Computed values

rhombohedral NiCuF6 in R-3 | PET-OMat-S (machine-learned potential) (remark: without LO-TO splitting) | highest-frequency Γ mode without LO–TO splitting 505 cm-1
tetragonal RhCoP in P4/nmm, neutral phosphorus antisite on the cobalt site, 24-atom simulation cell, with respect to the elemental phases | SOGGA (remark: doubtful: it includes the strain energy of another functional's geometry) | ΔE_f 2.27 eV
YVO4 in I41/amd, Cr substituting for V, 1 in 8 | BEEF-vdW | computed largest E_g near the Fermi energy 2.385 eV | computed electronic gap between occupied and empty levels 0.000 eV [experiment: undoped YVO4 (zircon, I41/amd): band gap 3.8 eV (single crystal, optical absorption and reflectance)]
monoclinic SrPb3Cu2O6 in C2 | HSE (remark: doubtful: the cells may be in different spin or electronic states, so their differences needn't come from the stated change) | computed bandgap energy 1.64 eV